DFT results

With HSE06 hybrid DFT, we obtain for a sheet of BN (+3% biaxial strain in its plane) a valence band maximum below the vacuum level of 6.73 eV.
Calculations on hexagonal germanium dioxide (uniaxial [1-100] strain of +0.75%) with WC yield a strain energy Es of 0.093 meV/atom and a tension-positive uniaxial stress of 0.315 GPa.
Calculations on ordered Ga₀.₅Al₀.₅N (P3m1, #156) with SevenNet-l3i5 (machine-learned potential) yield an elastic tensor component C44 of 91.44 GPa, a VRH Poisson's ratio of 0.261, a HV (empirical estimate) of 15.60 GPa, a polycrystalline P-wave velocity of 8.297 km s⁻¹, a S-wave velocity of the polycrystalline material of 4.720 km s⁻¹ and a θD from elastic constants of 698.9 K.
With DFT (PBE), we obtain for TaSi₃C₄ (P3m1, #156) (uniaxial [0001] strain of +1.6%) a unit-cell parameter a of 3.156 Å, a c of 10.79 Å, a density of 5.590 g/cm³, an average nearest-neighbor distance of 1.935 Å, a minimum first-shell distance around Ta of 2.053 Å and a d_max from Ta to its first coordination shell of 2.201 Å.
Calculations on PrSmO3 (P2/m) with DFT (PBEsol) yield a heat of formation of -3.32 eV/atom.
Calculations on LuH₃O₃ (P6₃, #173) with DFT (PBE) yield a calculated Eg^dir of 3.700 eV.
With DFT (PBE), we obtain for ordered NbAs₀.₂₅P₀.₇₅ (C2, #5) a heat of formation of -0.94 eV/atom.
With DFT (PBEsol), we obtain for WPt (Cmmm, #65) (keeping the WAl lattice) an average nearest-neighbor distance of 2.685 Å and a mean Pt-site bond distance (CN = 14) of 2.876 Å.
With GW (G0W0@PBE), we obtain for Cd₂ZnS₂Se (P3m1, #156) a calculated band gap of 1.18 eV.
Calculations on vanadium nitride (P6₃/mmc, #194) (+1% biaxial strain parallel to (0001)) with GFN1-xTB (tight binding) yield a mean atomic volume of 8.2 Å³/atom. In experiments on unstrained VN (Fm-3m), the volume is 8.79 Å³/atom (diffraction).
Calculations on CsCl-type RuSi (Pm-3m) (+3% biaxial strain in the (110) plane) with vdW-DF-C09 (remark: without LO-TO splitting) yield an ω_max(Γ) of 287 cm^-1.
With r2SCAN meta-GGA, we obtain for SrMnCoAs₂ (I-4m2, #119) (+1.6% biaxial strain parallel to (001)) a DOS within ~0.2 eV of EF of 0.522 states/eV per atom.
With DFT (PBE), we obtain for rutile-type tungsten dioxide a mean atomic volume of 11.2 Å³/atom. Experiment gives WO2 (P21/c) a volume of 11.09 Å³/atom (diffraction).
Calculations on Ta₄GaTe₄Se₄ (F-43m, #216) with r2SCAN meta-GGA (remark: doubtful) yield a DOS within ~0.4 eV of EF of 0.405 states/eV per atom.
Calculations on ZrRuN2 (R-3m) (+1.5% uniaxial strain along [11-20]) with HSE06@PBE yield a calculated Eg^dir of 1.913 eV.
With DFT (PBEsol), we obtain for Ti₂CN (P4/mmm, #123) (uniaxial [100] strain of -0.8%) a mean atomic volume of 9.5 Å³/atom.
Calculations on PtNiCu₂Al₄ (Pmmm, #47) (+1% biaxial strain parallel to (001)) with DFT (PBE) yield a DOS within ~0.2 eV of EF of 0.244 states/eV per atom, a strain energy Es of 0.863 meV/atom and a ⟨σ∥⟩ (tension positive) of 1.036 GPa.
With DFT (PBEsol), we obtain for H3Cu2O3Cl (R-3m) (+1.6% biaxial strain in the (10-10) plane) a DOS within ~0.4 eV of EF of 0.413 states/eV per atom, a strain energy Es of 1.309 meV/atom and a ⟨σ∥⟩ (tension positive) of 1.484 GPa.
With DFT (PBEsol), we obtain for a 2D slab of Hf₃S₅Te (isotropic in-plane strain of +1.5%) a valence band maximum below the vacuum level of 6.01 eV.
With SevenNet-l3i5 (machine-learned potential), we obtain for CoPdPAs (Pmm2, #25) (remark: doubtful: it relaxed to a cell whose proportions differ from the given one's by over 8%) a heat of formation of -0.34 eV/atom.
With MACE-MPA-0 (machine-learned potential), we obtain for ScGa₂Al₃N₆ (P3m1, #156) a polycrystalline shear modulus in the Voigt-Reuss-Hill approximation of 80.13 GPa, a VRH Young's modulus of 206.8 GPa, an elastic tensor component C11 of 304.5 GPa, an elastic tensor component C12 of 108.7 GPa, an elastic tensor component C13 of 87.69 GPa and an elastic tensor component C33 of 303.0 GPa.
With DFT (PBEsol), we obtain for carbon dioxide (P6₂22, #180) a lowest optical phonon frequency at Γ (imaginary shown as negative) of -244.7 cm^-1 and an average electronic part of the relative permittivity of 3.330.
With DFT (PBE), we obtain for CaBi2SnO6 (R-3) (-0.75% biaxial strain in the (0001) plane) a mean atomic volume of 15.4 Å³/atom.
With PET-OMAD-S (machine-learned potential), we obtain for W₂MoSe₉ (Cmmm, #65) a compression modulus of 61 GPa.
With DFT (PBE), we obtain for rutile MoO2 (P42/mnm) (remark: doubtful) a largest atomic spin magnetic moment of 1.810 μ_B.
Calculations on alumina (R3m, #160) (uniaxial [11-20] strain of +1.5%) with DFT (PBE) yield a mean atomic volume of 9.4 Å³/atom. Experimentally, unstrained Al2O3 (R-3c) has a volume of 8.47 Å³/atom (300 K, diffraction).
With PW91, we obtain for LiBiO₂ (I4₁/amd, #141) a calculated band gap of 0.64 eV.
Calculations on PrNi₂B₂C (I4/mmm, #139) with r2SCAN meta-GGA yield a DOS within ~0.2 eV of EF of 1.757 states/eV per atom, a spin polarization around the Fermi energy of 78.01 % and a largest atomic spin magnetic moment of 1.760 μ_B.
Calculations on hexagonal close-packed nickel (-1.5% biaxial strain parallel to (0001)) with EAM (force field) yield a lowest optical phonon frequency at Γ (imaginary shown as negative) of 141.5 cm^-1.
Calculations on CuCo₂AlO₄ (C2/m, #12) (+0.75% biaxial strain parallel to (001)) with DFT (PBE) yield a mean atomic volume of 10.4 Å³/atom.
Calculations on wurtzite gallium arsenide (ε = +3.6% along [0001], all other strain components zero) with B3LYP yield a calculated Eg^dir of 1.199 eV. In the lab, unstrained GaAs (ZnS type, F-43m) shows a band gap of 1.35 eV (298 K).
With DFT (PBEsol), we obtain for ordered Ge₀.₇₅Si₀.₂₅ (P3m1, #156) (+2.4% biaxial strain parallel to (0001)) (remark: without LO-TO splitting) an ω_max(Γ) of 374 cm^-1.